Simulation summary

Crystal, Symmetry, System, Method, Remark, Result, observed
boron oxide-I, -, "+3% strain along the [0001] axis, no transverse cell relaxation", HSE06@PBE, -, calculated min. direct gap 8.729 eV, -
ScK2H5, "P4/mmm, tetragonal", -, r2SCAN, -, calculated min. direct gap 2.749 eV, -
RbCl2, "I4/mmm, tetragonal", +3% (110) biaxial strain, PBEsol, -, calculated min. direct gap 2.709 eV, -
C10H9N3, "P-1, triclinic", external pressure of 2 GPa, EV93, -, calculated min. direct gap 2.708 eV, -
ordered BBr1.5I1.5, "Pm, monoclinic", -, r2SCAN+D3(BJ), -, calculated min. direct gap 3.474 eV, -
wurtzite cadmium selenide, "P63mc, hexagonal", "+2.4% strain along the [1-100] axis, no transverse cell relaxation", HSE06, -, calculated min. direct gap 1.448 eV; hole effective mass m_h* harmonically averaged over directions 0.331 m_0; E_strain 3.716 meV/atom; uniaxial stress (tension positive) 1.708 GPa, "unstrained CdSe (P63mc): hole mass = 0.6 m_e (density-of-states); unstrained CdSe (α, P63mc): band gap = 1.74 eV (298 K)"
Cd4OS3, "Pmn21, orthorhombic", uniaxially strained by +1.5% along [100], r2SCAN, -, calculated min. direct gap 1.154 eV, -
ScOF, Pmmn, -, GW (G0W0 from HSE06), -, calculated min. direct gap 8.145 eV, -
2H-copper aluminum oxide, "P63/mmc, hexagonal", "(10-10)-plane biaxial strain: +1.5%, cell clamped out of plane", HSE06, -, "calculated min. direct gap 3.999 eV; E_strain 6.790 meV/atom; average in-plane normal stress (+ tensile, − compressive) 7.401 GPa", -
ordered GaP0.2As0.8, "Imm2, orthorhombic", -1.5% (001) biaxial strain, r2SCAN+rVV10, -, calculated min. direct gap 1.240 eV, "unstrained GaP0.2As0.8 (alloy, F-43m): band gap = 1.65 eV (300 K, direct, electroreflectance)"
Ag6AsPSe8, "Pm, monoclinic", -, PBE0, "doubtful: the cells may differ in a second way, such as a distortion that only some of them made, so their differences needn't come from the stated change", calculated min. direct gap 1.839 eV, -
SnSr3S, "Pm-3m, cubic", -, CAM-B3LYP, -, calculated min. direct gap 2.644 eV, -
AlSc5B2N8, "P3m1, trigonal", external pressure of 3 GPa, HSE06, -, calculated min. direct gap 3.168 eV, -
BST50, "P4mm, tetragonal", -, rev-vdW-DF2, -, calculated min. direct gap 2.248 eV, "BaSrTi2O6 (alloy, Pm-3m): smallest direct gap = 3.96 eV (film, optical transmittance)"
carbon monoxide, "Pnma, orthorhombic", external pressure of 0.5 GPa, rev-vdW-DF2, -, calculated min. direct gap 5.222 eV, -
Ni2TiZrSi2, "P-4m2, tetragonal", at the lattice parameters of ZrTiPt2Si2, HSE06, -, calculated min. direct gap 0.766 eV; VRH shear modulus G 64.06 GPa; Young's modulus (Voigt–Reuss–Hill average) 149.4 GPa; elastic stiffness coefficient c11 166.3 GPa; elastic stiffness coefficient c12 21.36 GPa; elastic stiffness coefficient c13 36.96 GPa, -
KLuO2, "R-3m, rhombohedral", -, r2SCAN+D3(BJ), -, calculated min. direct gap 1.250 eV, -
MoCa2O5, "C2, monoclinic", -0.75% (001) biaxial strain, LAK, -, calculated min. direct gap 3.536 eV, -
Bi2Si2O7, "C2/m, monoclinic", -, HSE06, -, calculated min. direct gap 3.569 eV; hole effective mass m_h* harmonically averaged over directions 0.868 m_0, -
ordered In0.5Ga0.5F3, "R-3, rhombohedral", -, evGW@r2SCAN, -, calculated min. direct gap 10.04 eV, -
SnPdTeSe3, "P21, monoclinic", uniaxially strained by +1% along [010], rev-vdW-DF2, doubtful: the gap is so narrow that the bands may be crossed or inverted, calculated min. direct gap 0.440 eV, -
A-type yttrium oxide, "P-3m1, trigonal", uniaxially strained by -3.6% along [1-100], HSE06, -, calculated min. direct gap 6.024 eV; hole effective mass m_h* harmonically averaged over directions 0.898 m_0; E_strain 5.602 meV/atom; uniaxial stress (tension positive) -3.981 GPa, unstrained Y2O3 (Ia-3): band gap = 5.5 eV
B6Sb, "R-3m, rhombohedral", -, PBEsol+D3(BJ), -, calculated min. direct gap 2.550 eV, -
PbLa2SrO6, "R-3, rhombohedral", -, RS-DDH, -, calculated min. direct gap 4.981 eV, -